First-principles data

According to SOGGA, La2Fe3ZnSb4 in P-4m2, tetragonal has a calculated VBM–CBM gap of 0.00 eV.
According to DFT-HSE06, Ti6HfAl in P-6m2 has a calculated VBM–CBM gap of 0.00 eV.
According to HSE06@PBE, HfSn4Se10 in P-3m1, trigonal (+1% biaxial strain in the (0001) plane, other dimensions held) has a calculated VBM–CBM gap of 1.22 eV.
At the HSE12s level, Ni6BBi2 in Fm-3m shows a calculated VBM–CBM gap of 0.00 eV.
At the DFT-HSE06 level, Ta4NbV3Fe4 in P2/m, monoclinic shows a calculated VBM–CBM gap of 0.00 eV.
According to DFT-HSE06, Cu2CdO4 in I41/a (+3% biaxial strain in the (001) plane, other dimensions held) (remark: doubtful: two programs disagree under PBEsol) has a calculated VBM–CBM gap of 1.69 eV.
According to r2SCAN50, CaCdMo2O8 in I-4, tetragonal has a calculated VBM–CBM gap of 7.42 eV.
At the DFT-PBEsol level, AgCu4CoSn2 in Pmm2, orthorhombic shows a calculated VBM–CBM gap of 0.00 eV.
At the LAK level, Y3NiZn2Al3 in P-62m, hexagonal shows a calculated VBM–CBM gap of 0.00 eV.
At the DD-RSH-CAM level, C4Cl3CoO4Ge in R3 (at 1 GPa) shows a calculated VBM–CBM gap of 6.94 eV.
According to HISS+SOC, Ta4Se3S5 in Cm, monoclinic (Cm order with 58% unlike pairs) has a calculated VBM–CBM gap of 0.00 eV.
At the sX-LDA level, CaSnO2 in Pmmn shows a calculated VBM–CBM gap of 0.84 eV.
According to DFT-HSE06, Ta2Cr3Ru in R-3m has a calculated VBM–CBM gap of 0.00 eV.
At the DFT (LDA) level, BaHfS3 in R-3, rhombohedral shows a calculated VBM–CBM gap of 2.40 eV.
At the QSGW level, N in Cmcm, orthorhombic (at 4.5 GPa) shows a calculated VBM–CBM gap of 13.12 eV. Measurements on N2 (Pa-3) find an optical gap of 8.5 eV (film, 6 K, VUV absorption).
According to TASK, SrSbAsO6 in P-31c, trigonal has a calculated VBM–CBM gap of 4.82 eV.